revTPSS run on La2Rh3Au (R-3m) finished: average volume per atom = 19 Å3/atom
SG4 run on BaAuH3 (R3m) finished: average volume per atom = 15 Å3/atom
MS-PBEl run on MgScZr2N (P4/mmm) finished: E_form = -0.7 eV per atom
TM run on zinc monosulfide (ZnS) (P63mc), +1% axial strain in the [1-100] direction finished: calculated minimum direct band gap = 2.151 eV [expt.: unstrained ZnS (F-43m): band gap 3.7 eV (295 K, optical transmission)]
GGA-PBEsol run on PtCuAl6 (P4/mmm) finished: average volume per atom = 15 Å3/atom
SevenNet-0 (machine-learned potential) run on magnesium fluosilicate (MgSiF6) (R-3) finished: G_VRH = 38.11 GPa, VRH Young's modulus = 85.80 GPa, second-order elastic constant C11 = 81.27 GPa, second-order elastic constant C12 = -7.26 GPa, second-order elastic constant C13 = 27.44 GPa, second-order elastic constant C33 = 105.9 GPa
HSE run on TaW4 (R-3m), +2% biaxial strain parallel to (11-20), zero out-of-plane strain (remark: without LO-TO splitting) finished: highest optical phonon frequency at Γ = 196 cm⁻¹
GGA-PBEsol run on Cs2AuInH6 (Cm) (remark: without LO-TO splitting) finished: highest optical phonon frequency at Γ = 2040 cm⁻¹
r2SCAN+D3(BJ) run on tantalum(IV) selenide (TaSe2) (R-3m) finished: D(E) averaged from about 0.2 eV below to about 0.2 eV above EF = 0.541 states/eV per atom, average electron speed at the Fermi level = 4.947 10⁵ m/s
GGA-PBEsol run on Sr2In2O5 (P4/mmm) (remark: doubtful: the gap is so narrow that the bands may be inverted) finished: direction-averaged hole mass mh (harmonic mean) = 0.814 m_e
r²SCAN run on InGaAl2N4 (Pmm2) (remark: without LO-TO splitting) finished: highest optical phonon frequency at Γ = 716 cm⁻¹
HISS run on molybdenum triselenide (MoSe3) (Imma) (remark: without LO-TO splitting) finished: highest optical phonon frequency at Γ = 279 cm⁻¹
HSE run on CdMoF6 (R-3) (remark: doubtful: it relaxed to a cell whose proportions differ from the given one's by over 8%) finished: calculated Eg = 2.3 eV
GGA-PBEsol run on CaSr4 (R-3m), with the lattice vectors of BaSr4 (remark: doubtful) finished: ρ(300 K) = 46 uOhm cm
GGA-PBEsol run on Mg6TeS5 (Cm) finished: E_form = -1.3 eV per atom
r²SCAN run on MgSc2Pd3 (P4/mmm) finished: unit-cell parameter a = 3.275 Å, unit-cell parameter c = 9.629 Å, D_calc = 6.968 g/cm^3, mean NN distance = 2.810 Å, min. Mg–1NN distance = 2.798 Å, longest Mg–X distance (X = first-shell neighbor) = 3.275 Å